Task: estimate the DFT-PBE result for matlockite-type BaFBr in P4/nmm (remark: without LO-TO splitting).
Answer: highest zone-center phonon 250 cm⁻¹

Task: estimate the PET-MAD-S 1.6 (machine-learned potential) result for Nb2CuAl in Pmmm (+1% biaxial strain in the (001) plane) (remark: without LO-TO splitting).
Answer: highest zone-center phonon 339 cm⁻¹

Task: estimate the DFT-PBEsol result for Ge3C in P-3m1 (remark: without LO-TO splitting).
Answer: highest zone-center phonon 900 cm⁻¹

Measurements on unstrained GaSb (zinc blende, F-43m) find a highest zone-centre phonon of 225.6 cm⁻¹ (Raman scattering).
Q: What does DFT-PBEsol give for zinc blende gallium(III) antimonide (+3% uniaxial strain along [111]) (remark: without LO-TO splitting)?
A: The highest zone-center phonon is 216 cm⁻¹.

Q: What does r²SCAN+rVV10 give for hafnium(IV) telluride (HfTe2) in P-3m1 (-4.5% uniaxial strain along [1-100]) (remark: without LO-TO splitting)?
A: The highest zone-center phonon is 187 cm⁻¹.

Q: What does MACE-MPA-0 (machine-learned potential) give for LuSc6AlN8 in Pmm2 (remark: without LO-TO splitting)?
A: The highest zone-center phonon is 646 cm⁻¹.

In the lab, unstrained GaSe0.5S0.5 (alloy, layered hexagonal, P63/mmc) shows a highest zone-centre phonon of 340 cm⁻¹ (Raman spectroscopy).
Q: What does PBE+D3(BJ) give for Ga2SeS in P6_3mc (-1% uniaxial strain along [1-100]) (remark: without LO-TO splitting)?
A: The highest zone-center phonon is 337 cm⁻¹.

As measured, InGaP2 (alloy, F-43m) at ambient pressure has a highest zone-centre phonon of 372 cm⁻¹ (infrared transmission).
Task: estimate the DFT-PBEsol result for CuPt-ordered InGaP2 (at 3 GPa) (remark: without LO-TO splitting).
Answer: highest zone-center phonon 370 cm⁻¹

Q: What does MACE-MPA-0 (machine-learned potential) give for Ga3AlAs4 in Cm (+1% biaxial strain in the (001) plane, other dimensions held) (remark: without LO-TO splitting)?
A: The highest zone-center phonon is 321 cm⁻¹.

Task: estimate the DFT-PBE result for δ-tungsten mononitride (+1% biaxial strain in the (0001) plane) (remark: without LO-TO splitting).
Answer: highest zone-center phonon 451 cm⁻¹

Q: What does GFN1-xTB (tight binding) give for Al2PAs in R3m (remark: without LO-TO splitting)?
A: The highest zone-center phonon is 393 cm⁻¹.

Q: What does DFT (LDA) give for a sheet of Zr2N2ClBr (remark: without LO-TO splitting)?
A: The highest zone-center phonon is 660 cm⁻¹.

Q: What does PET-OMAD-S (machine-learned potential) give for Al3GaO6 in Cm (+4.5% biaxial strain in the (010) plane, other dimensions held) (remark: without LO-TO splitting)?
A: The highest zone-center phonon is 725 cm⁻¹.

Experiment gives KI (Fm-3m) a highest zone-centre phonon of 101 cm⁻¹ (film, far-infrared transmission).
Q: What does DFT-PBEsol give for potassium iodide (KI) in Fm-3m (remark: without LO-TO splitting)?
A: The highest zone-center phonon is 99 cm⁻¹.

Q: What does PET-MAD-S 1.6 (machine-learned potential) give for rock-salt CaTe in Fm-3m (+1% uniaxial strain along [001]) (remark: without LO-TO splitting)?
A: The highest zone-center phonon is 160 cm⁻¹.

Task: estimate the SevenNet-l3i5 (machine-learned potential) result for Ba2ScSbO6 in P4/mmm (remark: without LO-TO splitting).
Answer: highest zone-center phonon 641 cm⁻¹

In experiments on SnS2 (P-3m1), the highest zone-centre phonon is 339 cm⁻¹ (single crystal, room-temperature far-infrared reflectivity).
Task: estimate the PBE+D3(BJ) result for 4H-stannic sulfide (remark: without LO-TO splitting).
Answer: highest zone-center phonon 350 cm⁻¹

Q: What does DFT-r2SCAN give for ThAl2C in R-3m (remark: without LO-TO splitting)?
A: The highest zone-center phonon is 1042 cm⁻¹.

Q: What does PW91 give for magnesium germanium nitride (MgGeN2) in R3m (remark: without LO-TO splitting)?
A: The highest zone-center phonon is 773 cm⁻¹.

Task: estimate the DFT (LDA) result for Sc2InAlN4 in P2/m (remark: without LO-TO splitting).
Answer: highest zone-center phonon 697 cm⁻¹

Q: What does RPBE give for Ag3ClBr2 in P-3m1 (remark: without LO-TO splitting)?
A: The highest zone-center phonon is 142 cm⁻¹.

Q: What does PET-OMat-S (machine-learned potential) give for SnHf3C2Ge2 in P3m1 (remark: without LO-TO splitting)?
A: The highest zone-center phonon is 664 cm⁻¹.

Task: estimate the PET-OMAD-S (machine-learned potential) result for Ga7AlP3As5 in Cm (remark: without LO-TO splitting).
Answer: highest zone-center phonon 406 cm⁻¹

Task: estimate the SevenNet-l3i5 (machine-learned potential) result for Ge7Si5 in P3m1 (remark: without LO-TO splitting).
Answer: highest zone-center phonon 418 cm⁻¹